First-principles data

- Mn6CoNi in P-6m2, superlattice with a 2 + 2 repeat: DFT-r2SCAN calculated band gap 0.00 eV
- TaTiSi in P4/nbm, superlattice with a 2 + 2 repeat: PBEsol+SOC DOS within ~0.4 eV of EF 0.582 states/eV per atom
- VPdPt in Pmmn, 2 + 2 superlattice: WC DOS within ~0.4 eV of EF 0.786 states/eV per atom
- La4Au3Ga in Pmm2: DFT-HSE06 atomic volume 28.0 Å³/atom
- Zr2Cu2SiGeP2 in P-4m2, superlattice with a 1 + 1 repeat: PET-OMAD-S (machine-learned potential) atomic volume 15.0 Å³/atom
- TaNbPd2 in Pccm, 2 + 2 superlattice: HSE12+SOC DOS within ~0.4 eV of EF 0.445 states/eV per atom
- BaAuSi in P-6m2: MS-PBEl (remark: doubtful: it includes the strain energy of another functional's geometry) formation energy per atom -0.59 eV per atom
- MgYCuAsP in P3m1, superlattice with a 1 + 1 repeat: DFT-r2SCAN formation energy per atom -1.02 eV per atom
- Nb4Co6SiGe in P-6m2, superlattice with a 2 + 2 repeat: DFT-r2SCAN calculated band gap 0.00 eV
- NbSeS in P3m1, 3 + 3 superlattice: GFN1-xTB (tight binding) DOS within ~0.4 eV of EF 1.090 states/eV per atom
- kagome iron monogermanide: DFT-r2SCAN DOS within ~0.4 eV of EF 0.540 states/eV per atom, spin polarisation in the vicinity of the Fermi level -6.42 %, maximum local spin moment 2.389 μB; vs measured: ordered moment 1.6 μB (single crystal, for Fe, 4.2 K, single-crystal neutron diffraction)
- Li2TiCrSe4 in P2/m: MN15-L magnetization M 0.50 Bohr magnetons per atom
- NiAs-type IrSn in P63/mmc: WC atomic volume 19.2 Å³/atom; vs measured: volume 19.05 Å³/atom (diffraction)
- NaLiTa2O6 in R3, superlattice with a 1 + 1 repeat: RPA@r2SCAN formation energy per atom -2.85 eV per atom
- Ti2Pd3Pt3 in R-3m, superlattice with a 1 + 1 repeat: AM05 calculated band gap 0.00 eV
- HfFeIrAl in F-43m: DFT-PBEsol formation energy per atom -0.77 eV per atom
- BaCa2Zn2Cd2 in R-3m: PET-MAD-S 1.6 (machine-learned potential) bulk elastic modulus 29 GPa
- Zn4S2SeTe in I-4: revTPSS (remark: doubtful: it includes the strain energy of another functional's geometry) formation energy per atom -0.59 eV per atom
- Sc4Cu2ZnAl in R-3m: HISS atomic volume 18.4 Å³/atom
- RbGdSeS in P2/m: MACE-MPA-0 (machine-learned potential) atomic volume 30.4 Å³/atom
- Fe3Co in Pmmn: HSE12 calculated band gap 0.00 eV
- B19 TiAu martensite: DFT-r2SCAN (remark: doubtful) bulk elastic modulus 146 GPa
- ZnCdC2N4 in R-3m, superlattice with a 1 + 1 repeat: DFT-PBEsol k (193 nm) 1.306, n_avg (long-wavelength limit, mean over directions) 2.183, birefringence n∥ − n⊥ relative to the optic axis 0.798
- Rb2AgCuTe2 in P-6m2: vdW-DF-cx formation energy per atom -0.56 eV per atom
- SrYO2I in I4mm: MACE-MPA-0 (machine-learned potential) formation energy per atom -2.89 eV per atom
- InBiTeSe in R3m, superlattice with a 1 + 1 repeat: DFT-PBEsol formation energy per atom -0.31 eV per atom
- CuInSeS in Pmm2, 1 + 1 superlattice: DFT-HSE06 hole effective mass mh* harmonically averaged over directions 0.366 mₑ
- NbAl in P4/mmm: r2SCAN+SOC DOS within ~0.4 eV of EF 0.502 states/eV per atom
- SrMg2InO in P4/mmm: MACE-MPA-0 (machine-learned potential) Hill shear modulus 25.50 GPa, Young's modulus (Voigt–Reuss–Hill average) 66.56 GPa, C11 67.38 GPa, C12 57.76 GPa, C13 39.05 GPa, C33 108.2 GPa
- Rh3Pt in I4/mmm: PBEsol+DMFT largest lasting magnetic moment of any d shell in the paramagnetic regime 0.160 μB, largest instantaneous d-shell magnetic moment 1.318 μB, quasiparticle mass renormalization 1.202
- WB2 in R-3m: DFT-HSE06 (remark: doubtful: it includes the strain energy of another functional's geometry) formation energy per atom -0.34 eV per atom
- CdSSe2 in C2/m: DFT-r2SCAN S–neighbour distance averaged over the 4 closest atoms 2.540 Å